{"compound": "wurtzite InSb", "system": "+1.5% uniaxial strain along [0001], other dimensions held", "method": "PBEsol", "remark": "without LO-TO splitting", "highest phonon wavenumber at q = 0 (without LO–TO splitting) [1/cm]": 172, "expt.": "unstrained InSb (F-43m): highest zone-centre phonon = 184.8 cm⁻¹"}
{"compound": "Zn2CdBe3Te6", "space_group": "P3m1, No. 156", "method": "PBEsol", "lowest zone-center optical phonon frequency (negative if imaginary) [1/cm]": 24.46, "mean high-frequency relative permittivity": 8.130, "average lattice thermal conductivity at 300 K [W/mK]": 6.431, "lattice thermal conductivity perpendicular to the c axis at 300 K [W/mK]": 8.172, "average κL at 300 K (isotopically pure) [W/mK]": 6.821, "directionally averaged long-wavelength refractive index": 2.851}
{"compound": "Pt7Mn", "space_group": "Fm-3m, No. 225", "method": "HSE06", "remark": "not the ground state", "C44 [GPa]": 115.8, "largest atomic spin magnetic moment [Bohr magnetons]": 4.419, "ν_VRH": 0.335, "polycrystalline longitudinal elastic wave velocity vl [km/s]": 4.357, "polycrystalline transverse sound velocity [km/s]": 2.171, "θD^el [K]": 293.2}
{"compound": "Bi2KCsO5", "space_group": "P1, No. 1", "method": "PBEsol", "remark": "doubtful", "volume per atom [Å^3/atom]": 23}